DFT results

When LiAgAl₂Sn₂Se₈ [Imm2] (+1% [001] uniaxial strain) is calculated with GW (G₀W₀@PBEsol), the theoretical lowest direct band-gap energy E_dir is 0.641 eV and the 50th-percentile optical transition energy is 4.989 eV.
When BeSn2ZnTe4 [C2/m] (-3% biaxial strain in the (001) plane) is calculated with GGA-PBEsol, the d_max from Be to its first coordination shell is 2.696 Å and the strain component in the direction normal to (001) is 2.805 %.
We ran PBEsol+DMFT on ZrMnNi4Te6 [Pm] and found that its theoretical band gap Eg is 0.0 eV.
We ran HISS on HfCr₃C₂N₂ [R3̄m] (remark: not the ground state; doubtful) and found that its V/N is 10 Å3/atom.
When TiCo₇ [Fm3̄m] (-1.5% (001) biaxial strain) is calculated with SevenNet-0 (machine-learned potential), the V/N is 11 Å3/atom.
We ran MACE-MPA-0 (machine-learned potential) on TiPdS₂ [P6̄m2] and found that its bulk modulus is 80 GPa.
When ordered SnS₀.₅Se₀.₅ [Pmn2₁] is calculated with r2SCAN+rVV10, the theoretical lowest direct band-gap energy E_dir is 1.191 eV.
When Pb2Sb2S3Po2 [P-3m1] is calculated with rVV10, the C44 is 24.35 GPa and the ν_VRH is 0.280.
When HfFe₂ [Fd3̄m] is calculated with r2SCAN-L, the density of states within about 0.2 eV of the Fermi energy is 0.592 states/eV per atom, the degree of spin polarisation around EF is 2.95 % and the maximum site-projected spin moment is 2.064 μ_B.
When Ag3SO4F [P-43m] is calculated with LDA, the E_f is -1.1 eV per atom.
When Rh₂CoPtAl₄ [R3̄m] is calculated with r²SCAN (remark: doubtful), the V/N is 13 Å3/atom.
When Ni₄CuAgIn₆ [P2/m] (+1.6% [100] uniaxial strain) is calculated with r²SCAN, the V/N is 18 Å3/atom.
When Rh4BiP3S4 [P1] (P1 order with 42% unlike pairs) is calculated with GGA-PBEsol, the directionally averaged hole effective mass (harmonic mean) is 0.453 m_e and the relative energy E_rel (reference: R3 ordering) is -8.482 meV/atom.
We ran WC on Tl₂Se [P3̄m1] and found that its theoretical band gap Eg is 0.0 eV.
Experimentally, YTaO4 (M' monoclinic, P2/c) has a formation enthalpy of -2067 kJ/mol (powder, 298 K, oxide melt solution calorimetry with literature oxide enthalpies). We ran r²SCAN on YTaO₄ [P4̄m2] and found that its E_f is -3.4 eV per atom.
When Ge4H6Cl10Si4 [P-1] is calculated with HSE06+D3, the theoretical band gap Eg is 5.0 eV.